crystal; symmetry; system; measured; theory; remark; calculated min. direct gap [eV]
wurtzite aluminum nitride; -; -1% uniaxial strain along [0001]; unstrained AlN (hexagonal, P63mc): band gap 6.28 eV (0 K); GW (G0W0 from PBEsol); doubtful: the result may have an error that comes from the set-up or the analysis; 5.921
cesium strontium bromide; Pnma, #62; -; -; HSE06@PBE; -; 5.482
GeSi2O6; C222, #21; +0.5% uniaxial strain along [010]; -; HSEsol; -; 6.174
LuTaO4; P-4m2; -; -; r2SCAN; -; 3.260
cesium thallium trichloride; Fm-3m, #225; -; -; HSE06@PBE; -; 2.345
InGa2AlP4; Cm; -1% biaxial strain in the (010) plane; -; HSE06@PBE; -; 2.302
B2AsSb; R3m; -; -; PBE; -; 1.454
NaF; Fm-3m; on the lattice of AgF; unstrained NaF (Fm-3m): band gap 11.9 eV; optB88-vdW; -; 5.358
YTaBr7Cl; P1, #1; +2.4% biaxial strain in the (100) plane; -; HSE06; -; 2.402
TiOsTe; F-43m, #216; -; -; GW (G0W0 from PBE); -; 0.669
lead pyrophosphate; P21/c, #14; +4.5% biaxial strain in the (001) plane, other dimensions held; -; HSE06@PBE; -; 5.314
MgZnTe2; P-4m2; -; -; HSE06@PBE; -; 2.414
YFeO3; R3c; -; YFeO3 (Pnma): band gap 2.6 eV (n-type electrode); PBEsol+U; -; 2.773
In3AsSb2; Imm2, #44; +1.5% uniaxial strain along [100]; -; PBE; doubtful: the gap is so narrow that the bands may be crossed or inverted; 0.028
cassiterite (tin dioxide); -; -; band gap 3.6 eV (tetragonal); HSE06@PBE; -; 2.822
ZrSi5C4Ge2; R3; -; -; PBEsol; -; 0.881
Sr3O2Se; P-3m1, #164; -; -; HSEsol; -; 2.732
AgNbO3; Cmcm; -0.5% uniaxial strain along [001]; unstrained AgNbO3 (Pbcm): band gap 2.8 eV (polycrystal, UV-vis absorption); HSE06@PBE; -; 2.884
cubic hafnium oxide; Fm-3m, #225; -; HfO2 (phase not stated): smallest direct gap 5.9 eV; revPBE; -; 4.020
Sn4PtS2Se8; P3m1, #156; -; -; r2SCAN; -; 1.047
Mg2ZnO3; P-3m1, #164; +1.6% uniaxial strain along [0001], other dimensions held; -; HSE06@PBE; -; 4.929
BaCaZr2O6; Cmmm, #65; -; -; HSE06@PBE; -; 5.199
Cs2SnGeI6; P4/m, #83; -; Cs2SnGeI6 (alloy, R3m): band gap 1.5 eV (film, optical absorption); revPBE; -; 0.501
bixbyite alumina; -; -; Al2O3 (sapphire, R-3c): band gap 8.86 eV (perpendicular orientation); mBJ; -; 7.454
GaAl2N3; P3m1, #156; -; GaAl2N3 (alloy, P63mc): band gap 4.87 eV (film, optical transmittance and reflectance); PBEsol; -; 2.795
GeSiO4; Cmmm; +2.4% uniaxial strain along [001], other dimensions held; -; SCAN; -; 3.265
α-quartz SiO2; P3121; -; SiO2 (P42/mnm): optical gap 8.75 eV (single crystal, 290 K, optical absorption threshold); PW91; -; 6.025
Mg2AsBr; R-3m; -0.5% biaxial strain in the (10-10) plane; -; PBE; -; 0.814
WMo3Te8; Pmm2; -1% biaxial strain in the (010) plane; -; PBE0@PBE; -; 1.951
In7NP3As3; Imm2, #44; -; -; RPBE; doubtful: the gap is so narrow that the bands may be crossed or inverted; 0.028
RbBSe3; P21/c, #14; -0.8% biaxial strain in the (100) plane; -; r2SCAN+D3(BJ); -; 1.992
HfGe2SiO8; Pmm2, #25; on the lattice of HfGe2TiO8; -; PBE+D3(BJ); -; 2.047